A freestanding sheet of ordered Hg0.5Zn0.5Cl2 was studied in DFT-PBEsol, where its calculated band gap equals 2.6 eV. Within DFT-PBEsol, MoCrGe2S2 (P2/m) (+1.5% biaxial strain in the (001) plane) is found to have a density of states within about 0.4 eV of the Fermi level of 0.610 states/eV per atom, a largest spin moment on one atom of 1.350 μB, an energy relative to the unstrained cell of 2.757 meV/atom and a mean in-plane stress, positive in tension of 1.674 GPa. Experiment gives unstrained Cu6Sn5 (C2/c) a volume of 17.78 Å³/atom (diffraction). Within DFT-r2SCAN, Cu6Sn5 (C2/c) (-1.5% biaxial strain parallel to (001)) is found to have a volume of 17 Å³/atom. Experimentally, BiTaO4 (Pnna) has a volume of 13.72 Å³/atom (diffraction). BiTaO4 (Cmc21) was studied in SevenNet-l3i5+D3(BJ) (machine-learned potential), where its volume equals 14 Å³/atom.